DFT results

When Li2As7Te12 [Cm] is calculated with r2SCAN meta-GGA, the total magnetic moment per atom is 0.0 μ_B/atom. When RhPrS3 [Cmcm, orthorhombic] is calculated with r2SCAN meta-GGA, the bulk modulus is 110 GPa. When YAlB2O6 (10-14) [R-3, rhombohedral] is calculated with G0W0@r2SCAN, with the vacuum from r2SCAN, the G0W0 ionization potential of the most stable surface is 9.22 eV and the one-shot GW electron affinity at the most stable facet is 0.41 eV. We ran r2SCAN+rVV10 on NbAcO4 [I41/a, tetragonal] and found that its calculated band gap is 5.0 eV. When AlIn4N5 [I-4, tetragonal] is calculated with r2SCAN meta-GGA, the modulus of rigidity is 67 GPa and the elastic modulus (E) is 175 GPa. When Al2MgN2 [P63/mmc, hexagonal] is calculated with HSE06 hybrid DFT, the calculated band gap is 1.6 eV. We ran r2SCAN+rVV10 on HfCu4Te4 [I-42m, tetragonal] and found that its ΔEf is -0.3 eV atom⁻¹. When Bi2Ba5Te2 [R3, rhombohedral] is calculated with r2SCAN+rVV10, the bulk modulus is 29 GPa. We ran HSE06 hybrid DFT on Pr2Si2O7 [P-1] and found that its mean atomic volume is 13 A^3/atom. Measurements on Pr2Si2O7 (P21/c) find a volume of 13.87 Å³/atom (diffraction). When Sn3GeS8 (001) [P2/m, monoclinic] is calculated with r2SCAN+rVV10, the electron affinity χ from a semilocal functional is 5.44 eV and the semilocal ionisation potential IP = E_vac − EV is 6.91 eV. When Fe3Mn3BP2 (10-11) [P-62m, hexagonal] is calculated with r2SCAN meta-GGA, the surface energy σ is 2.0 J m⁻². When Zn2GeTe4 [P-3m1, trigonal] is calculated with r2SCAN+rVV10, the total magnetic moment per atom is 0.0 μ_B/atom. When PdZn15Te15 [Pmm2, orthorhombic] is calculated with r2SCAN meta-GGA, the modulus of rigidity is 24 GPa and the elastic modulus (E) is 62 GPa. When Bi8Ag7As9 [Pm, monoclinic] is calculated with r2SCAN+rVV10, the mean atomic volume is 24 A^3/atom. We ran r2SCAN meta-GGA on PbCa3O (10-11) [P63/mmc, hexagonal] (remark: may be polar) and found that its surface energy σ is 0.9 J m⁻². When SrNi4B [P6/mmm] is calculated with r2SCAN meta-GGA, the D_calc is 7.15 g/cm^3, the formation energy with respect to competing phases is 33 meV atom⁻¹, the cohesion energy is 4.60 eV atom⁻¹ and the density of states at the Fermi level is 0.50 per eV per atom.